{"compound": "NaV2O4", "space_group": "C2/c", "method": "r2SCAN+U", "volume [Å³/atom]": 12, "measured": "volume = 11.58 Å³/atom (293 K, diffraction)"}
{"compound": "monoclinic DyPd8P2", "space_group": "C2/m", "method": "r2SCAN", "volume [Å³/atom]": 16}
{"compound": "NdFeO3", "space_group": "Pnma", "method": "r2SCAN+U", "volume [Å³/atom]": 12, "measured": "volume = 11.82 Å³/atom (293 K, diffraction)"}
{"compound": "monoclinic V5Se4", "space_group": "C2/m", "method": "r2SCAN", "volume [Å³/atom]": 18}
{"compound": "Pt2Bi3Sb", "space_group": "Pm", "method": "r2SCAN+rVV10", "volume [Å³/atom]": 26}
{"compound": "orthorhombic silicon monoselenide", "space_group": "Cmc21", "method": "r2SCAN", "volume [Å³/atom]": 26}
{"compound": "NaCl-type hafnium monocarbide", "method": "PBEsol", "volume [Å³/atom]": 12}
{"compound": "tetragonal Hg3BeS4", "space_group": "I-42m", "method": "r2SCAN+rVV10", "volume [Å³/atom]": 22}
{"compound": "n = 2 Ruddlesden–Popper Sr3Ti2O7", "method": "PBE0", "volume [Å³/atom]": 13, "measured": "volume = 12.92 Å³/atom (diffraction)"}
{"compound": "orthorhombic Zr3PbN", "space_group": "Cmcm", "method": "r2SCAN", "volume [Å³/atom]": 19}
{"compound": "TiO2(B)", "space_group": "C2/m", "method": "r2SCANh", "volume [Å³/atom]": 12, "measured": "TiO2 (P42/mnm): volume = 10.41 Å³/atom (diffraction)"}
{"compound": "monoclinic Zn3In2Te6", "space_group": "C2", "method": "r2SCAN", "volume [Å³/atom]": 32}
{"compound": "monoclinic LuTiTaO6", "space_group": "P21/c", "method": "PBE0", "volume [Å³/atom]": 12}
{"compound": "full-Heusler Co2HfGa", "method": "r2SCAN", "volume [Å³/atom]": 14}
{"compound": "La3RhO6", "space_group": "P21/c", "method": "HSE06", "volume [Å³/atom]": 15}
{"compound": "GeSi7O16", "space_group": "P3121", "method": "r2SCAN", "volume [Å³/atom]": 13}
{"compound": "Sr2SnO4", "space_group": "Pbam", "method": "r2SCAN", "volume [Å³/atom]": 15}
{"compound": "Li2MgF4", "space_group": "Pbam", "method": "r2SCAN+rVV10", "volume [Å³/atom]": 10}
{"compound": "rhombohedral lithium antimonate", "space_group": "R3c", "method": "r2SCAN", "volume [Å³/atom]": 10, "measured": "LiSbO3 (Pnna): volume = 10.78 Å³/atom (diffraction)"}
{"compound": "Hf4PdC3", "space_group": "R-3m", "method": "r2SCAN", "volume [Å³/atom]": 14}
{"compound": "beta-ZnP2", "space_group": "P21/c", "method": "r2SCAN+rVV10", "volume [Å³/atom]": 19, "measured": "ZnP2 (P41212): volume = 19.99 Å³/atom (diffraction)"}
{"compound": "TiCu", "space_group": "P4/nmm", "method": "PBEsol", "volume [Å³/atom]": 14, "measured": "TiCu (P4/mmm): volume = 14.08 Å³/atom (diffraction)"}
{"compound": "tetragonal TiAg3", "space_group": "P4/nmm", "method": "r2SCAN", "volume [Å³/atom]": 17}
{"compound": "HfNi5", "space_group": "F-43m", "method": "OFR2", "volume [Å³/atom]": 12}